First-principles data

[DFT-r2SCAN] MoTi2TaP4 (Pmm2): mean atomic volume = 15.3 Å³/atom
[MACE-MPA-0 (machine-learned potential)] calcium metaniobate (C2/m), biaxially strained by -0.5% in the (001) plane: mean atomic volume = 14.3 Å³/atom [expt.: unstrained CaNb2O6 (Pbcn): volume 12.41 Å³/atom (diffraction)]
[r²SCAN+D3(BJ)] SrBrI (P4/nmm): mean atomic volume = 34.3 Å³/atom
[DFT-PBEsol] Zr3ZnAl2 (P4/mmm): mean atomic volume = 18.4 Å³/atom
[DFT (LDA)] GaCu4Y (Cmmm): mean atomic volume = 14.3 Å³/atom
[LAK] silver selenogallate (P-4m2), +1.6% uniaxial strain parallel to [110]: mean atomic volume = 26.3 Å³/atom [expt.: unstrained AgGaSe2 (I-42d): volume 24.26 Å³/atom (diffraction)]
[DFT-r2SCAN] NaKTeCl6 (P312): mean atomic volume = 31.3 Å³/atom
[DFT-HSE06] Sn2Al2Se3S (Fmm2): mean atomic volume = 25.9 Å³/atom